DFT results

- HgSe [P3_221, No. 154]: SCAN0 computed bandgap energy 2.93 eV; vs measured: HgSe (F-43m): band gap 0.0 eV (zero-gap material)
- NiAg2 [I4/mmm]: BEEF-vdW formation energy from the elements 0.19 eV atom⁻¹
- PtAgIn6 [P-6m2, No. 187]: DFT-PBEsol softest optical mode frequency at q = 0 (negative if unstable) -51.17 cm⁻¹
- Hf4Ga2CN [P-3m1, No. 164]: DFT-PBEsol (remark: doubtful: the average over energy may be far from the value at the Fermi level itself, and can even change the other way) D(E) averaged from about 0.2 eV below to about 0.2 eV above E_F 0.332 states/eV per atom
- AlPS4 [I-4, No. 82], ε_biax = -2% in the (001) plane: DFT-r2SCAN average volume per atom 22.3 Å³/atom; vs measured: unstrained AlPS4 (P222): volume 23.99 Å³/atom (diffraction)
- SnGeSeTe [R3m, No. 160]: DFT-r2SCAN electron band mass 0.23 m₀
- CaCo2SiSb [I4mm], +2.4% biaxial strain in the (001) plane: optB88-vdW D(E) averaged from about 0.2 eV below to about 0.2 eV above E_F 0.787 states/eV per atom
- PrAlO3 [R-3c]: PET-OMat-S (machine-learned potential) average volume per atom 11.0 Å³/atom; vs measured: volume 10.78 Å³/atom (diffraction)
- MgZn4Se5 [I-4, No. 82]: DFT-r2SCAN length of lattice vector a 9.045 angstrom, lattice parameter c 5.726 angstrom, ρ 4.826 g/cm³, average nearest-neighbor distance 2.466 angstrom, mean nearest-neighbour (NN) distance of selenium for a coordination number of 4 2.479 angstrom
- RbK3S2 [P-4m2]: GAM formation energy from the elements -0.90 eV atom⁻¹
- Pb2SSe [I4_1/amd, No. 141]: BEEF-vdW formation energy from the elements -0.61 eV atom⁻¹
- LiGaSn [Fmmm, No. 69]: BLYP D(E) averaged from about 0.2 eV below to about 0.2 eV above E_F 0.268 states/eV per atom